Experimentally, CaMgSi2O6 (C2/c) has a formation enthalpy of -3206.2 kJ/mol (diopside, 298 K). diopside (CaMgSi2O6) in C2/c was studied in DFT-r2SCAN, where its E_form equals -3.19 eV atom⁻¹.

silicon diselenide (SiSe2) in No. 72 (uniaxially strained by -3.6% along [001]) was studied in PBE+D3, where its harmonic average of the effective mass of holes over crystal directions equals 1.442 mₑ, its energy relative to the unstrained structure equals 9.988 meV/atom and its applied uniaxial stress (σ > 0 for tension) equals -3.074 GPa.

ordered Al0.75In0.25N in No. 139 ([001] axis strained by +2.4%, remaining dimensions unchanged) was studied in DFT-PBEsol (remark: doubtful: differences from other cells or methods may come from unequal k-meshes, smearings or other settings), where its effective mass of electrons equals 0.33 mₑ.

Experimentally, unstrained VN (NaCl type, Fm-3m) has a band gap of 0 eV (a metal, no gap). Within DFT-PBE, vanadium nitride (VN) in No. 225 (lattice fixed to that of NbN) is found to have a calculated E_gap of 0.00 eV.

Within PET-OMat-S (machine-learned potential), HgMgSeTe in P4/mmm is found to have a bulk modulus B0 of 51 GPa.

Within DFT-PBEsol, ordered Si0.5Ge0.5 in No. 160 (+1.6% (0001) biaxial strain) is found to have a (0001) out-of-plane strain of -0.657 %.

TaVS5 in No. 6 was studied in WC (remark: doubtful: it includes the strain energy of another functional's geometry), where its E_form equals -0.56 eV atom⁻¹.

Within WC, MgZn2S3 in No. 156 is found to have a calculated E_gap of 2.22 eV.

Within PET-OMAD-S (machine-learned potential), K2SnGeCl6 in P4/mmm (at 6 GPa) is found to have a volume per atom of 25.7 Å³ per atom.

Li2IrCd in F-43m was studied in optB86b-vdW, where its volume per atom equals 15.5 Å³ per atom.

An isolated sheet of vanadium disulfide (VS2) (strained +3% along both in-plane axes) was studied in DFT-r2SCAN, where its magnetic moment equals 0.33 μB per atom.

SnPBr in No. 156 (P = 1 GPa) was studied in HSE06@PBE, where its calculated direct band gap equals 1.762 eV.

As measured, SiC (phase not stated) has a formation enthalpy of -0.325 eV/atom (298 K). Within DFT (LDA), rock-salt silicon carbide is found to have an E_form of 0.41 eV atom⁻¹.

Experiment gives HfTiO4 (orthorhombic, Pbcn) an optical gap of 3.42 eV (film, annealed, indirect allowed transition, XPS Hf:Ti 0.38:0.62, optical absorption). Within HSE03, HfTiO4 in R-3m is found to have a calculated E_gap of 2.72 eV.

Within PET-OMat-S+D3(BJ) (machine-learned potential), ordered In0.5Ga0.5Sb in No. 156 (-1% (0001) biaxial strain) is found to have a volume per atom of 31.5 Å³ per atom.

Experiment gives unstrained HgS (cinnabar, P3121) a highest zone-centre phonon of 347.6 cm⁻¹ (powder, Raman spectroscopy). mercury sulfide (HgS) in No. 186 (+1.5% (0001) biaxial strain) was studied in PET-MAD-S 1.6 (machine-learned potential) (remark: without LO-TO splitting), where its ω_max(Γ) equals 269 1/cm.

Within DFT-PBEsol, AgMg2GaSe4 in No. 31 (+1.2% (010) biaxial strain) is found to have a harmonic average of the effective mass of holes over crystal directions of 0.422 mₑ, an energy relative to the unstrained structure of 1.570 meV/atom and an average of the two in-plane principal stresses (tension taken as positive) of 0.874 GPa.

In the lab, SrMgH4 (Cmc21) shows a = 3.966, b = 13.685, c = 5.575 Å (295 K, neutron powder diffraction, on the paper's own axes). Within DFT-PBE, SrMgH4 in Cmc21 (at 6 GPa) is found to have a unit-cell edge length a of 3.892 Å, a b-axis length of 12.81 Å, a unit-cell parameter c of 5.291 Å, a crystal density of 2.919 g/cm³, an avg. NN distance rNN of 1.946 Å and a shortest bond length from Sr to its first coordination sphere of 2.339 Å.

Within DFT-PBEsol, ScBiO3 in No. 9 is found to have a unit-cell edge length a of 9.833 Å, a b-axis length of 5.783 Å, a unit-cell parameter c of 10.02 Å, a crystal density of 7.423 g/cm³, an avg. NN distance rNN of 2.106 Å and a β (conventional cell) of 108.5 °.

CrTaC2 in R-3m (spins ferromagnetic) was studied in DFT-r2SCAN (remark: doubtful), where its E_form equals -0.35 eV atom⁻¹.

Within PET-MAD-S 1.6 (machine-learned potential), ordered Mg0.5Zn0.5Se in No. 156 is found to have a bulk modulus B0 of 53 GPa.

Within HSE06@PBE, Sr2ZrSnO6 in No. 87 (uniaxially strained by -1.6% along [001]) is found to have a calculated direct band gap of 6.151 eV.

An isolated sheet of ordered Sn0.5Ge0.5S0.5Se0.5 was studied in HSE06@PBE, where its valence band maximum below the vacuum level equals 4.80 eV.

Within PBE+D3(BJ), WReSe4 in P21/m (at 4 GPa) is found to have a maximum first-shell bond length around tungsten of 2.778 Å and a relative change in volume ΔV/V0 of -6.196 %.

Within PW91, L21 TiFe2Sn (-1.5% (001) biaxial strain) (remark: doubtful) is found to have an electronic density of states near the Fermi level (within about 0.2 eV) of 0.125 states/eV per atom.

An isolated sheet of CdMnCl4 was studied in DFT-PBEsol, where its EA equals 4.36 eV.

Ba3BPO7 in No. 186 was studied in DFT-PBEsol, where its effective mass of electrons equals 0.59 mₑ.

Within DFT-PBEsol, ordered Sc0.6In0.4N in No. 166 (uniaxially strained by -2.4% along [0001]) is found to have a volume per atom of 11.6 Å³ per atom.

Within DFT-PBEsol, lithium niobate (LiNbO3) in No. 33 (+1.2% (001) biaxial strain) is found to have an energy relative to the unstrained structure of 1.910 meV/atom and an average of the two in-plane principal stresses (tension taken as positive) of 2.753 GPa.

Within TASK, cubic cesium germanium chloride in No. 221 is found to have a harmonic average of the effective mass of holes over crystal directions of 0.104 mₑ.

Within DFT-PBE, SrHfFe2Ga10 in Pmmm is found to have a calculated E_gap of 0.00 eV.

Within DFT (LDA), antifluorite potassium telluride is found to have a bulk modulus B0 of 17 GPa.